DFT results

DFT-r2SCAN gives NiPdGe<sub>4</sub> (space group R-3m, no. 166) a DOS near E<sub>F</sub> (about ±0.2 eV) of 0.361 states/eV per atom.

DFT-r2SCAN gives Ni3Fe (space group Pmmn) a DOS near E<sub>F</sub> (about ±0.2 eV) of 0.699 states/eV per atom, a spin polarization around the Fermi energy of -62.44 % and a maximum site-projected spin moment of 3.048 Bohr magnetons. Measurements on Ni3Fe (Pm-3m) find an ordered moment of 2.97 μB (for Fe, neutron diffraction).

DFT-PBEsol gives CdTi (space group P4/nmm, no. 129) a DOS near E<sub>F</sub> (about ±0.2 eV) of 0.577 states/eV per atom and an average v<sub>F</sub> of 3.727 10⁵ m/s.

DFT-PBEsol gives iron platinum (space group Pm-3m, no. 221) (remark: not the ground state; doubtful) a DOS near E<sub>F</sub> (about ±0.2 eV) of 1.386 states/eV per atom.

DFT-PBE gives AlRu<sub>2</sub>Mo (space group Fm-3m, no. 225) (lattice fixed to that of NbRu<sub>2</sub>Al) a DOS near E<sub>F</sub> (about ±0.2 eV) of 1.038 states/eV per atom, an average v<sub>F</sub> of 2.255 10⁵ m/s, a Voigt–Reuss–Hill shear modulus of 70.76 GPa, an aggregate Young's modulus Y (VRH) of 190.8 GPa, an elastic constant C<sub>11</sub> of 270.7 GPa and an elastic constant C<sub>12</sub> of 179.5 GPa.

DFT-PBEsol gives GaRbOSe (space group Pmm2, no. 25) a DOS near E<sub>F</sub> (about ±0.2 eV) of 0.216 states/eV per atom and an average v<sub>F</sub> of 4.018 10⁵ m/s.

DFT-PBEsol gives fcc titanium a DOS near E<sub>F</sub> (about ±0.2 eV) of 1.654 states/eV per atom and an average v<sub>F</sub> of 3.540 10⁵ m/s.

WC predicts that InGaTiAs3 (space group P3m1) has a DOS near E<sub>F</sub> (about ±0.2 eV) of 0.534 states/eV per atom, a spin polarization around the Fermi energy of 72.72 % and a maximum site-projected spin moment of 0.636 Bohr magnetons.

DFT-PBEsol predicts that Ni<sub>6</sub>CoPd (space group R-3m, no. 166) (5 GPa) has a DOS near E<sub>F</sub> (about ±0.2 eV) of 1.532 states/eV per atom, a spin polarization around the Fermi energy of -65.06 % and a maximum site-projected spin moment of 1.862 Bohr magnetons.

DFT-PBEsol predicts that Ir<sub>2</sub>NbZr (space group Pm, no. 6) (lattice fixed to that of ZrNbNi<sub>2</sub>) has a DOS near E<sub>F</sub> (about ±0.2 eV) of 0.596 states/eV per atom and an average v<sub>F</sub> of 4.367 10⁵ m/s.

r2SCAN+rVV10 gives ZnNiTe<sub>2</sub> (space group R3m, no. 160) a DOS near E<sub>F</sub> (about ±0.2 eV) of 0.748 states/eV per atom and an average v<sub>F</sub> of 4.723 10⁵ m/s.

TPSS predicts that ordered Sn<sub>0.125</sub>Ge<sub>0.875</sub> (space group Cm, no. 8) (sheared by +6.75% between the [010] and [100] axes) has a DOS near E<sub>F</sub> (about ±0.2 eV) of 0.050 states/eV per atom, a strain energy per atom of 11.67 meV/atom and a stress in shear of 2.172 GPa.